GAM run on CsKSb2SSe3 in P1, no. 1 finished: mean atomic volume = 40.5 A^3/atom
LAK run on Hf3VC4 in Pm-3m, no. 221 finished: mean atomic volume = 11.9 A^3/atom
MACE-MPA-0 (machine-learned potential) run on delafossite ScCuO2 in R-3m, +1.5% biaxial strain in the (11-20) plane, other dimensions held finished: energy difference ΔE with respect to the unstrained lattice = 6.448 meV atom⁻¹, average in-plane normal stress (+ tensile, − compressive) = 5.060 GPa
DFT-PBEsol run on delafossite silver indium oxide in R-3m, no. 166, +2.4% strain along the [1-100] axis, no transverse cell relaxation finished: energy difference ΔE with respect to the unstrained lattice = 4.342 meV atom⁻¹, longitudinal stress in uniaxial tension (+) or compression (−) = 3.884 GPa
DFT-r2SCAN run on Sc2SiO5 in I41/amd finished: lowest zone-centre optic mode frequency (negative when imaginary) = 113.2 cm-1, lattice thermal conductivity at 300 K, averaged over x, y and z = 10.32 W/(m·K), in-plane (⊥ c) lattice thermal conductivity at 300 K = 12.55 W/(m·K), c-axis lattice thermal conductivity at 300 K = 5.865 W/(m·K), isotopically pure lattice thermal conductivity κ_pure at 300 K, averaged over x, y and z = 10.33 W/(m·K); vs lab value: Sc2SiO5 (monoclinic C2/c): thermal conductivity = 7.5 W/(m K) (single crystal, 303 K, undoped)
DFT-HSE06 run on TiPt2In in Fm-3m, no. 225 finished: density of states N(E) averaged over approximately E_F ± 0.2 eV = 0.574 states/eV per atom, average band velocity magnitude at E_F = 5.877 10⁵ m/s
LDA (VWN) run on ordered MgS0.8Te0.2 in I-4m2, no. 119 finished: calculated bandgap = 1.50 eV
DFT-r2SCAN run on CaZnGe in P6_3/mmc, no. 194 finished: density of states N(E) averaged over approximately E_F ± 0.2 eV = 0.193 states/eV per atom
DFT-PBEsol run on WAl in P-6m2 (remark: without LO-TO splitting) finished: top zone-centre optical mode = 376 cm-1
rev-vdW-DF2 run on Sn5SSe2Te2 in I4mm, no. 107 finished: mean atomic volume = 29.1 A^3/atom
PBEsol on HSE06 bands + spin-orbit coupling run on ordered In0.25Ga0.75N in Pmm2, no. 25, P = 4 GPa finished: electron mobility (directional average, 300 K) = 1927 cm2/V·s
PET-OMat-S (machine-learned potential) run on Mn5Si in Cmmm finished: lowest zone-centre optic mode frequency (negative when imaginary) = 153.9 cm-1
r²SCAN+D3(BJ) run on CdHg2ZnTeS3 in Amm2, no. 38 finished: calculated bandgap = 0.43 eV
SCAN run on NaBTiO4 in I-4, no. 82 finished: mean atomic volume = 12.5 A^3/atom
DFT-r2SCAN run on ordered Sn0.2Si0.2Ge0.6 in C2/m, no. 12 finished: formation energy from the elements = 0.05 eV per atom
rMS-RPBEl run on calcium molybdenum oxide in I4_1/amd, no. 141 finished: formation energy from the elements = -2.40 eV per atom; vs lab value: CaMoO4 (I41/a): formation enthalpy = -1541.4 kJ/mol (single crystal, 298 K)
DFT-r2SCAN run on CsIn4I5 in I4/m finished: mean atomic volume = 46.0 A^3/atom
optB88-vdW run on Ti3SnC in Pm-3m, no. 221 finished: density of states N(E) averaged over approximately E_F ± 0.2 eV = 1.153 states/eV per atom
r²SCAN+rVV10 run on Fr2NbOF5 in I4mm, -4.5% uniaxial strain along [100] finished: mean atomic volume = 21.7 A^3/atom
DFT-HSE06 run on VNi5 in C2/m, no. 12 (remark: without LO-TO splitting) finished: top zone-centre optical mode = 283 cm-1
PET-OMAD-S (machine-learned potential) run on BaTeSeS in Pmm2 finished: Γ-point frequency of the computational cell's topmost phonon branch = 183.9 cm-1
DFT-HSE06 run on Al2Ge2O7 in C2/m finished: mean atomic volume = 10.7 A^3/atom; vs lab value: Al2Ge2O7 (C2/c): volume = 11.39 Å³/atom (diffraction)
r²SCAN+rVV10 run on V2ZrS5Te in P3m1, no. 156 finished: formation energy from the elements = -1.13 eV per atom
DFT-PBEsol run on SrCaCu2Ga2 in P-3m1, no. 164 finished: mean atomic volume = 21.1 A^3/atom
PBEsol+D3(BJ) run on copper trifluoride in C2/m, no. 12 finished: highest spin magnetic moment among all atomic sites = 0.147 μ_B
PET-OMAD-S (machine-learned potential) run on Ag2HgGeS2Te2 in Fmm2, no. 42 finished: bulk elastic modulus = 50 GPa
BEEF-vdW run on Zn4InGaO7 in P6_3/mmc, no. 194, -1.2% (0001) biaxial strain finished: energy difference ΔE with respect to the unstrained lattice = 3.106 meV atom⁻¹, average in-plane normal stress (+ tensile, − compressive) = -3.070 GPa
MACE-MPA-0+D3(BJ) (machine-learned potential) run on CaMgVI6 in P312, no. 149, -1% (0001) biaxial strain (remark: without LO-TO splitting) finished: top zone-centre optical mode = 241 cm-1
HISS+SOC run on 1T-silicon ditelluride in P-3m1, no. 164, -1% [11-20] uniaxial strain finished: density of states N(E) averaged over approximately E_F ± 0.2 eV = 0.254 states/eV per atom, average band velocity magnitude at E_F = 5.089 10⁵ m/s
PET-OMAD-S (machine-learned potential) run on cubic zirconium oxide in Fm-3m, no. 225 finished: energy difference ΔE with respect to the P42/nmc phase = 21.52 meV atom⁻¹
DFT (LDA) run on SrCuSn3 in I4mm finished: formation energy from the elements = -0.39 eV per atom
DFT-r2SCAN run on Cu2MnGeS4 in I-4 finished: formation energy from the elements = -0.62 eV per atom